Computed values

r2SCAN meta-GGA run on Sn2Ni4Ca [#140] finished: shear modulus = 36 GPa, Young's modulus of elasticity = 98 GPa
r²SCAN+rVV10 run on TcSn30KSe32 [#1] finished: ρ = 5.95 g/cm^3, cohesive energy = 3.57 eV atom⁻¹
r2SCAN meta-GGA run on PdZr8P4Se8 [R3m], (0001) surface finished: meta-GGA (r2SCAN) adsorption energy for *F = 0.71 eV
r2SCAN meta-GGA run on Zr4LiNaN6 (2-1-14) surface [#151] finished: ionization potential (IP) = 4.1 eV
HSE06 hybrid DFT run on Y4Zr3N8 [P4132] finished: ΔHf = -1.7 eV atom⁻¹
r²SCAN+rVV10 run on SrHfB2O6 [#163] finished: V/N = 12 Å^3/atom
r2SCAN meta-GGA run on TiZr2C3 (131) surface [#12] finished: surface energy σ = 1.7 J m-2
HSE06 hybrid DFT run on ReSeS [#216] finished: theoretical Eg = 1.1 eV [experimental value: ReSeS (alloy, P-1): optical gap = 1.39 eV (exciton peak in optical absorption)]
r²SCAN+rVV10 run on Tl2LaSb4O12Cl [R-3] finished: ΔHf = -1.8 eV atom⁻¹
GGA-PBEsol run on CuScSb [#186] finished: V/N = 20 Å^3/atom
r2SCAN meta-GGA run on Hf5Sc18LaN24 [#139] finished: shear modulus = 168 GPa, Young's modulus of elasticity = 404 GPa
r²SCAN+D4 run on VO5I [#7] finished: energy relative to the most stable decomposition products = 45 meV/atom
r²SCANh run on Zn15BaS16 [#6] finished: ρ = 4.12 g/cm^3
r2SCAN meta-GGA run on Sn4Co3Th3 [#220] finished: B0 = 70 GPa
HSE06 hybrid DFT run on Au17InAl18S36 [Amm2] finished: ΔHf = -0.8 eV atom⁻¹
r²SCAN+rVV10 run on AlInCs2F6 (111) surface [#225] finished: ionization potential (IP) = 5.1 eV